{"compound": "hcp Ni (0001) surface", "space_group": "P6_3/mmc, No. 194", "system": "15.9 Å thick layer", "expt.": "bulk Ni (Fm-3m): band gap = 0 eV (a metal, no gap)", "method": "PBE", "calculated band gap [eV]": 0.0}
{"compound": "Tl2Ga2Se3Te", "space_group": "P3m1", "method": "PBE+D3(BJ)", "lattice constant a [Å]": 4.020, "lattice constant c [Å]": 16.33}
{"compound": "3R-WS2", "space_group": "R3m", "system": "neutral S vacancy (site 2 of 2), 36-atom cell, W-rich", "method": "PBE+D3(BJ)", "formation energy [eV]": 1.9}
{"compound": "hexagonal HfN", "space_group": "P6_3/mmc, No. 194", "expt.": "HfN (Fm-3m): volume = 11.53 Å³/atom (diffraction)", "method": "SevenNet-0 (machine-learned potential)", "volume [Å³/atom]": 12}
{"compound": "La2C2IBr", "system": "neutral Br-on-I antisite in a sheet, 24-atom cell", "method": "LDA", "remark": "doubtful", "work function [eV]": 5.3}
{"compound": "tetragonal CuSnO2", "space_group": "P4mm, No. 99", "system": "2D sheet, 3-layer", "method": "LDA", "remark": "doubtful", "cleavage energy [J/m2]": 0.5}
{"compound": "trigonal Al3Ga3Pt3PdLa2", "space_group": "P3m1, No. 156", "method": "revTPSS", "remark": "doubtful: it includes the strain energy of another functional's geometry", "formation energy [eV/atom]": -0.9}
{"compound": "monoclinic PbAu2BaO4 (0 1 0) surface", "space_group": "C2/m, No. 12", "system": "3.8 Å thick layer", "method": "r2SCAN", "electron affinity [eV]": 4.8}
{"compound": "orthorhombic BiBaO2Cl (1 0 0) surface", "space_group": "Cmcm, No. 63", "system": "8.7 Å thick layer", "method": "r2SCAN+D3(BJ)", "electron affinity [eV]": 2.7}
{"compound": "rhombohedral BiSbSe3", "space_group": "R3m, No. 160", "method": "PBE+D3(BJ)", "volume [Å³/atom]": 27}
{"compound": "tetragonal NiZr2 (1 0 1) surface", "space_group": "I4/mcm, No. 140", "system": "10.0 Å thick layer", "method": "PBE", "remark": "doubtful: it includes the strain energy of another functional's geometry", "surface energy [J/m2]": 1.9}
{"compound": "MnP-type CrP", "expt.": "formation enthalpy = -106.7 kJ/mol (298 K)", "method": "PBEsol", "formation energy [eV/atom]": -0.7}
{"compound": "alpha-Rh2O3 (0001) surface", "system": "9.4 Å thick layer", "method": "PBE", "electron affinity [eV]": 4.5}
{"compound": "ferroelectric CsH2PO4", "system": "Sn-on-P substitution (Sn_P), 25% Sn doping", "method": "r2SCAN+rVV10", "remark": "doubtful: the cell isn't fully relaxed", "calculated widest gap near the Fermi level [eV]": 3.949, "calculated gap between filled and empty levels [eV]": 0.019}
{"compound": "tetragonal CrTiN2", "space_group": "P4/mmm, No. 123", "method": "MACE-MPA-0 (machine-learned potential)", "bulk modulus [GPa]": 210}
{"compound": "InGaPSb", "space_group": "Pmm2", "method": "r2SCAN", "calculated gap between filled and empty levels [eV]": 0.000}
{"compound": "orthorhombic NiCoSi2 (0 1 0) surface", "space_group": "Pmc2_1, No. 26", "system": "17.2 Å thick layer", "method": "SevenNet-l3i5 (machine-learned potential)", "surface energy [J/m2]": 2.7}
{"compound": "cubic AgNi (1 1 0) surface", "space_group": "Pm-3m, No. 221", "system": "17.0 Å thick layer", "method": "MACE-MPA-0 (machine-learned potential)", "surface energy [J/m2]": 0.9}
{"compound": "rhombohedral SnCdO3 (0001) surface", "system": "20.0 Å thick layer", "expt.": "bulk SnCdO3 (ilmenite, R-3): band gap = 3.07 eV", "method": "PBE+D3", "calculated band gap [eV]": 1.4}
{"compound": "cubic SnSrO3", "space_group": "Pm-3m, No. 221", "expt.": "SnSrO3 (Pnma): volume = 13.07 Å³/atom (diffraction)", "method": "PBE", "volume [Å³/atom]": 14}
{"compound": "tetragonal MoRe3O12", "space_group": "P4/mmm, No. 123", "system": "Cl-on-O substitution (Cl_O) (site 4 of 4), substitution level 1/24", "method": "r2SCAN", "remark": "doubtful", "substitution energy [eV]": 2.5}
{"compound": "rhombohedral AlIn3O6", "space_group": "R3, No. 146", "system": "W-on-In substitution (W_In) (site 1 of 3), substitution level 1/12", "method": "PW91", "remark": "doubtful: it includes the strain energy of another functional's geometry", "substitution energy [eV]": 1.1}
{"compound": "MgCdS2", "space_group": "R3m", "system": "(11-20) surface, 4.1 Å film", "method": "r2SCAN", "ionization potential [eV]": 6.7}
{"compound": "monoclinic BiLaBaCl8", "space_group": "C2, No. 5", "method": "AM05", "volume [Å³/atom]": 27}